Calculated properties

According to DFT (r2SCAN), Sc2ZrInN (P4/mmm, #123) has a density of states within about 0.4 eV of the Fermi energy of 0.524 states/eV per atom and a max. Γ phonon freq. (computed cell) of 507.9 cm⁻¹.

According to DFT (LDA), InB4N5 (Imm2, #44) has a computed E_gap of 1.77 eV.

According to HSE06+D3, ordered In0.5Al0.5Cl3 (C2, #5) has a length of lattice vector a of 6.225 Å, a lattice parameter b of 10.78 Å, a c-axis lattice parameter of 6.386 Å, a density of 2.901 g cm⁻³, a mean NN distance of 2.353 Å and a lattice angle β of the conventional cell of 108.7 °.

At the r2SCAN+D4+SOC level, Zn4Al (Cmmm, #65) shows a formation enthalpy of 0.10 eV/atom.

According to DFT-PBEsol, WTiV2C4 (Pmm2, #25) has a bulk elastic modulus of 300 GPa.

According to rVV10, hexagonal Ge2Bi2Te5 (P-3m1) has a formation enthalpy of -0.17 eV/atom. Experiment gives it a formation enthalpy of -210 kJ/mol (powder, 298 K, EMF of concentration cells).

At the DFT (LDA) level, ordered PbS0.75Te0.25 (C2/m, #12) shows a formation enthalpy of -0.65 eV/atom.

According to N12, SrHfO3 (Cmcm, #63) (with the lattice vectors of SrPtO3) has an ε∞ (isotropic average) of 4.295 and a direction-averaged n(0) of 2.072.

According to MACE-MPA-0 (machine-learned potential), NaNO2 (Imm2) has a formation enthalpy of -1.03 eV/atom. Experiment gives it a formation enthalpy of -0.9294 eV/atom (298 K).

At the DFT (r2SCAN) level, TlGe2Sb (I-42d, #122) shows a density of 6.490 g cm⁻³, a mean NN distance of 2.692 Å, a length of lattice vector a of 6.250 Å, a c-axis lattice parameter of 12.35 Å and a mean distance between the thallium site and the 4 closest atoms of 2.703 Å.

At the DFT-PBEsol level, BaEu4Cd (P4/mmm, #123) shows a formation enthalpy of -0.11 eV/atom.

According to DFT (r2SCAN), CsAgPo (P4/nmm) has a formation enthalpy of -0.62 eV/atom.

At the DFT-PBEsol level, TaTi2W2Mo (Amm2, #38) shows a speed of sound (longitudinal, polycrystalline) of 4.985 km/s, a transverse sound velocity vt of the polycrystalline aggregate of 2.461 km/s and an elastic-constant Debye temperature TD of 326.6 K.

At the HLE17 level, CsRbGeCl4 (I4mm, #107) shows an electron effective mass of 0.35 m_e.

At the hybrid DFT (HSE06) level, InAgCu2Sn8 (I4/mmm) (remark: without LO-TO splitting) shows an ω_max(Γ) of 148 cm⁻¹.

According to PET-OMAD-S (machine-learned potential), Al5N3PAs (Imm2, #44) has a formation enthalpy of -0.84 eV/atom.

At the DFT-PBEsol level, Ba4Y3BiO10 (P1, #1) (remark: doubtful) shows a hole conductivity effective mass (directional harmonic mean) of 3.214 m_e.

At the DD-RSH-CAM+SOC level, LuMoO4Br (P-1) (+1.6% uniaxial strain along [001]) shows a computed direct band gap of 4.659 eV.

At the r2SCAN+rVV10 level, NiO2F2 (P-1, #2) (under uniaxial strain of +2.4% in the [010] direction) shows a lowest optical-branch frequency at the BZ center (negative for an imaginary mode) of 160.6 cm⁻¹.

At the DFT-PBEsol level, LiKHgTe (F-43m, #216) shows a hole conductivity effective mass (directional harmonic mean) of 0.361 m_e.

At the DFT (r2SCAN) level, ZrTi2Ru3 (P4/mmm, #123) shows a formation enthalpy of -0.77 eV/atom.

At the DFT-PBEsol level, Cs3RbLi2P2 (Pm, #6) (under uniaxial strain of -3% in the [100] direction) (remark: doubtful) shows an ε∞ (isotropic average) of 6.468 and a direction-averaged n(0) of 2.543.

At the DFT-PBEsol level, Ga2Al4P3As3 (P-4m2, #115) (remark: doubtful) shows an ε∞ (isotropic average) of 9.777, a mean phonon thermal conductivity κph at a temperature of 300 K of 29.85 W/m·K, a lattice thermal conductivity perpendicular to the c axis at 300 K of 35.10 W/m·K, a c-axis κ_lat at 300 K of 19.33 W/m·K, a directionally averaged lattice thermal conductivity at 300 K without isotope scattering of 30.25 W/m·K and a direction-averaged n(0) of 3.127.

According to hybrid DFT (HSE06), K3RbLi2Bi2 (Pm, #6) has a density of 3.415 g cm⁻³, a mean NN distance of 3.213 Å, a length of lattice vector a of 6.885 Å, a lattice parameter b of 6.437 Å, a c-axis lattice parameter of 7.120 Å and a lattice angle β of the conventional cell of 102.0 °.

At the mBJ level, MnGa2SO3 (P1, #1) (remark: not the ground state) shows a largest single-site spin moment (m_max) of 4.466 Bohr magnetons.

According to optB88-vdW, AlBN2 (P-4m2, #115) has a computed direct band gap of 3.239 eV.

According to DD-RSH-CAM, CaIn2O4 (Fd-3m, #227) (-1.2% isotropic strain within the (001) plane) has a computed direct band gap of 4.995 eV. In the lab, unstrained CaIn2O4 (orthorhombic, Pnma) shows a band gap of 3.88 eV (powder, diffuse reflectance).

At the HSEsol level, ZnZrRuRh (F-43m, #216) shows a computed E_gap of 0.00 eV.

According to PET-OMat-S (machine-learned potential), B5N4P (I-4, #82) (remark: without LO-TO splitting) has an ω_max(Γ) of 1065 cm⁻¹.

According to hybrid DFT (HSE06), Be2Zn3STe4 (R3m, #160) has an electron effective mass of 0.24 m_e.

At the MACE-MPA-0+D3(BJ) (machine-learned potential) level, Mo2SSe2Te (R3m, #160) (+1.2% isotropic strain within the (0001) plane) (remark: without LO-TO splitting) shows an ω_max(Γ) of 396 cm⁻¹.

According to hybrid DFT (HSE06), NaKS (F-43m, #216) has a computed E_gap of 3.28 eV.